With r2SCAN, we obtain for calcite-type iron carbonate a bulk modulus of 124 GPa. Experimentally, it has a bulk modulus of 123.7 GPa (siderite, adiabatic). Calculations on Cu2CoSnS4 (I-42m) with RPBE (remark: without LO-TO splitting) yield a top optical phonon of 301 cm-1. With r2SCANh, we obtain for LiYbW2O8 (P2/c) a spin moment of Yb of 0.98 μB. With G₀W₀@PBE, we obtain for AsI3 (R-3) (on the r2SCAN+rVV10 structure) a theoretical least direct gap of 3.02 eV. With revTPSS, we obtain for copper indium telluride (CuInTe2) (I-42d, tetragonal) a lattice constant a of 6.219 Å and a lattice constant c of 12.410 Å. Measurements on it find a = 6.16 Å (chalcopyrite, X-ray diffraction). With B3LYP, we obtain for KF (Fm-3m) a bulk modulus of 31 GPa. Measurements on it find a bulk modulus of 31.8 GPa (adiabatic). Calculations on V5Ge3 (I4/mcm, tetragonal) with r2SCAN yield a lattice constant a of 9.589 Å and a lattice constant c of 4.825 Å. As measured, it has a = 9.566, c = 4.841 Å (polycrystal, powder X-ray diffraction). Calculations on silicon tetraiodide (SiI4) (Pa-3, cubic) with r2SCAN+rVV10 yield an energy of formation of -0.40 eV/atom. In experiments on it, the formation enthalpy is -199.2 kJ/mol (298 K).